First-principles data

* Fr4RhO5 in I4, tetragonal: r²SCAN E_form -1.1 eV atom⁻¹
* K2NaInCl6 in P21/c, monoclinic: r2SCAN+rVV10 E_form -2.0 eV atom⁻¹
* NiPt in Cmcm, orthorhombic: r²SCAN E_form 0.0 eV atom⁻¹ [observed: NiPt (P4/mmm): formation enthalpy -19 kJ/mol (298 K, calorimetry)]
* TaMn5Al4 in P4/mmm, tetragonal: r²SCAN E_form -0.2 eV atom⁻¹